Ir2PtNiAl4 (P4mm), (110) slab, film 10.4 angstroms in thickness; DFT (LDA); workfunction 5.16 eV
Hf2RuGe2 (P4/mbm), (100) slab, film 6.4 angstroms in thickness; MS-PBEl; workfunction 4.11 eV
NiCu4 (I4/mmm), (101) surface, 9.9 Å film; vdW-DF2; workfunction 4.99 eV
Ni3Ti-type TiPt3, (0001) slab, film 11.2 angstroms in thickness; DFT-HSE06; workfunction 5.34 eV [experimental value: TiPt3 (Pm-3m): work function = 5.02 eV (single crystal, (111) face, ultraviolet photoelectron spectroscopy)]
Hf4CoBi2 (I4/mcm), (101) slab, film 11.5 angstroms in thickness; DFT-HSE06; workfunction 3.52 eV
CoNi4 (I4/m), (001) slab, film 5.2 angstroms in thickness; mBEEF; workfunction 4.78 eV
ScPt2Si2 (P4/nmm), (100) surface, 11.6 Å film; DFT-PBEsol; workfunction 4.47 eV
CoAu3Al6 (P3m1), (11-20) slab, film 8.5 angstroms in thickness; DFT (LDA); workfunction 4.81 eV
MgRh3In2 (P-3m1), (10-10) slab, film 7.7 angstroms in thickness; DFT (LDA) (remark: doubtful: the k-mesh, or the interpolation on it, may be too coarse); workfunction 4.45 eV
ScPd2Ga (P6_3/mmc), (11-20) slab, film 10.6 angstroms in thickness; DFT-r2SCAN; workfunction 4.22 eV
CaScTaIr2, film, in (100) orientation,, thickness ~9 Å, Cu replacing the outermost Ir atoms; DFT-PBEsol; workfunction 3.28 eV
Ba2Pt6GaAs (R-3m), (11-20) slab, film 6.7 angstroms in thickness; DFT-r2SCAN; workfunction 4.30 eV